At the DFT (LDA) level, the Pd_Co defect in C15 TiCo2 (1/16 substitution) shows an electronic density of states near the Fermi level (within about 0.4 eV) of 1.407 states/eV per atom.
According to PET-OMat-S (machine-learned potential), the (11-20) Mo1 N2 Zr1 surface [P-6m2] (7.4 Å thick) has a surface energy γ of 1.8 J/m².
According to DFT-PBEsol, the N_O defect (site 1 of 5) in ordered KTa0.5Nb0.5O3 [C2] (1/18 substitution) has a net spin magnetization integrated over the cell of 1 μ_B and a highest spin moment of any atom of 0.455 μ_B.
At the MACE-MPA-0 (machine-learned potential) level, the (11-20) In5 N2 P3 surface [R3m] (3.9 Å thick) shows a surface energy γ of 0.4 J/m².
According to DFT (LDA), the neutral V_O defect (next to 4 Mg and 2 Zn) in ordered Mg0.8Zn0.2O [C2/m] (30-site supercell, all Δμ = 0 relative to the elemental phases) (remark: doubtful: it includes the strain energy of another functional's geometry) has a formation energy E_f of 6.0 eV.
According to DFT (LDA), Co1 Ga6 Ir1 [Pmn21] (remark: doubtful: it includes the strain energy of another functional's geometry) has an energy of mixing ΔE_mix (reference states: IrGa3 and CoGa3, both in space group P42/mnm) of -5.423 meV/atom.
According to DFT-PBEsol, GaAlSb2 [Cm] has an enthalpy of formation of -0.1 eV/atom.
According to PBE+D3(BJ), the (100) Al2 As3 Ga1 surface [I-4m2] (8.0 Å thick) has an electron affinity of 4.0 eV.
According to DFT-PBEsol, the (11-20) Co1 Cu1 surface [R-3m] (8.6 Å thick) has a net spin moment of 0.8 Bohr magnetons per atom.
According to DFT-HSE06, the (11-20) Hg1 N2 Ti1 surface [P3m1] (3.4 Å thick) has a calculated min. direct gap of 2.807 eV.
At the MS2 level, the Ta_Ti defect in cubic SrTiO3 [Pm-3m] (1/7 substitution) shows a calculated widest DOS gap near the Fermi level EF of 2.421 eV and a calculated electronic gap between occupied and empty levels of 0.000 eV. As measured, undoped SrTiO3 (Pm-3m) has a band gap of 3.2 eV (powder, photoelectrochemical photocurrent spectrum).
At the PW91 level, Cd2STe [P3m1] shows a calculated electronic gap between occupied and empty levels of 0.000 eV.
According to DFT-PBE, the (10-10) surface of Ni2Ge3 [P-3m1] (3.5 Å film) has an electronic density of states near the Fermi level (within about 0.2 eV) of 0.824 states/eV per atom.
At the revPBE level, a (11-20) film of Si5C (about 7 Å thick ({110} on the underlying cubic axes)) shows an electronic density of states near the Fermi level (within about 0.2 eV) of 0.188 states/eV per atom.
According to DFT-r2SCAN, the (10-10) Ru3 Si2 V1 Zr3 surface [P-62m] (22.9 Å thick) (remark: doubtful: it includes the strain energy of another functional's geometry) has a surface energy γ of 2.7 J/m².
At the HSE06@PBE level, the neutral V_Te defect (site 4 of 4) in a sheet of Bi1 Sb1 Se1 Te2 (simulation box of 20 atoms) (remark: doubtful) shows an electron affinity of 4.3 eV.
According to DFT-PBEsol, the S_N defect (next to 3 In and 3 Ti) in In1 N3 Ti2 [P-3m1] (1/12 substitution) has an a of 3.108 Å, a unit-cell edge length c of 7.822 Å, a mean dopant-site bond length (CN = 6) of 2.425 Å and a lattice volume change on a per-atom basis of 4.745 %.
At the DFT-PBE level, the Hf_Ti defect in Ti1 W1 [Cmmm] (doped with 25% hafnium) shows an electronic density of states near the Fermi level (within about 0.4 eV) of 1.181 states/eV per atom.
According to DFT-PBE, rhombohedral LaAlO3 has a cell volume per atom of 11 Å^3/atom. Experiment gives it a volume of 10.85 Å³/atom (diffraction).
According to DFT (LDA), the (11-20) surface of InAlPAs [R3m] (6.1 Å film) (remark: doubtful: it includes the strain energy of another functional's geometry) has a surface energy γ of 0.9 J/m².
According to DFT (LDA), the Sn_P defect in hexagonal Li3P [P63/mmc] (+2% (0001) epitaxial strain, dopant fraction 1/18) (remark: doubtful: it includes the strain energy of another functional's geometry) has a substitution energy of 2.2 eV.
According to DFT (LDA), the neutral Hf_i defect in Hf3 S5 Se1 [P3m1] (simulation box of 36 atoms) (remark: doubtful) has a net spin magnetization integrated over the cell of 0.004 μ_B.
According to DFT-PBE, the neutral V_Cl defect (13-fold site) in ordered Ba0.75Ca0.25FCl [I4mm] (simulation box of 24 atoms) has a net spin magnetization integrated over the cell of 1 μ_B and a highest spin moment of any atom of 0.020 μ_B.
According to PBE0@PBE, the (100) surface plane of stishovite (SiO2) (4.2 Å thick) has a calculated min. direct gap of 7.269 eV. In the lab, bulk SiO2 (P42/mnm) shows an optical gap of 8.75 eV (single crystal, 290 K, optical absorption threshold).
At the DFT-PBE level, the neutral B_i defect in AlB2-type ZrB2 (Zr-rich limit, 24-atom supercell) shows a formation energy E_f of 7.7 eV.
At the DFT-PBEsol level, the (11-20) surface of CsVBr3 [P63/mmc] (14.9 Å film) (remark: not the ground state) shows a net spin moment of 0.6 Bohr magnetons per atom.
According to DFT-PBE, the neutral V_Ni defect (13-fold site) in Ni1 Pt1 Si1 [P3m1] (simulation box of 24 atoms) has an average outward displacement of the defect's nearest neighbors of -0.001 Å and a greatest distance moved by any host atom of 0.057 Å.
At the PET-OMat-S (machine-learned potential) level, the neutral P_i defect in ordered Al0.25Ga0.75P0.25As0.5Sb0.25 [P1] (32-site supercell, all Δμ = 0 relative to the elemental phases) shows a formation energy E_f of 2.2 eV.
At the PET-OMAD-S (machine-learned potential) level, ordered Zr0.5Ti0.5Si [P21/m] shows a GH of 93.12 GPa, a VRH Young's modulus of 228.6 GPa and a VRH Poisson's ratio of 0.227.
According to vdW-DF-C09, a thin film exposing the (110) face of B1 P1 (ca. 11 Å thick, outermost phosphorus exchanged for antimony) has an electronic density of states near the Fermi level (within about 0.2 eV) of 0.146 states/eV per atom.
According to DFT (LDA), a 2D form of Cr1 Mn1 P2 S6 [C2] (thickness of 2 layers) has a net spin moment of 0.7 Bohr magnetons per atom.
At the DFT-r2SCAN level, the (100) surface of Ga2Te5 [I4/m] (11.8 Å film) shows a mean nearest-neighbor separation of 2.668 Å, a geometric slab thickness excluding atomic radii of 11.03 Å and a shortest interatomic contact of 2.582 Å.